1. InGa5SbAs5 (P3m1, #156): DFT (r2SCAN) (remark: doubtful: the gap is so narrow that the bands may be crossed or inverted) computed band gap 0.02 eV
2. w-AlN, biaxial ε_∥ = +3%, (0001) plane: PBE0@PBE computed band gap 5.60 eV; vs observed: unstrained AlN (wurtzite, P63mc): band gap 6.2 eV (298 K)
3. tin tungsten sulfide (SnWS4) (Cm, #8): r2SCAN+rVV10 computed band gap 0.00 eV
4. indium gallium nitride (In3GaN4) (R3m, #160): HSE06+D3(BJ)-ATM computed band gap 0.81 eV
5. WMo3S5Se3 (Cm, #8), +1.5% equibiaxial strain in (100), other strain components zero: r2SCAN+D3(BJ)-ATM computed band gap 0.84 eV
6. Cd2SeTe (P-4m2): hybrid DFT (HSE06) computed band gap 0.99 eV
7. magnesium zinc oxide (MgZn5O6) (P3m1, #156): HSE06@PBE computed band gap 2.69 eV
8. tin zinc sulfide (Sn4ZnS5) (I4/mmm, #139), 4.5 GPa: hybrid DFT (HSE06) (remark: doubtful: the gap is so narrow that the bands may be crossed or inverted) computed band gap 0.14 eV
9. cobalt nickel silicide (CoNiSi2) (Pmm2, #25), under +3% shear between [001] and [010]: DFT (LDA) computed band gap 0.00 eV
10. cubic Na2S: HSE06@PBE computed band gap 3.39 eV
11. cubic K2SiF6: DFT (PBE) computed band gap 7.20 eV; vs observed: optical gap 9.6 eV (powder, 7.3 K, exciton peak in synchrotron VUV luminescence excitation spectrum)
12. Pd5AlI2, sheet: DFT (PBEsol) computed band gap 0.00 eV
13. SnGe3Si2N8 (Pm, #6): GLLB-SC computed band gap 3.60 eV
14. mercury oxide (Hg2O) (Pn-3m, #224): hybrid DFT (HSE06) computed band gap 0.00 eV
15. W4S7Se (P3m1, #156), 2 GPa: HSE06@PBE computed band gap 1.07 eV
16. MoSeTe, two-dimensional crystal: DFT (PBE) computed band gap 1.28 eV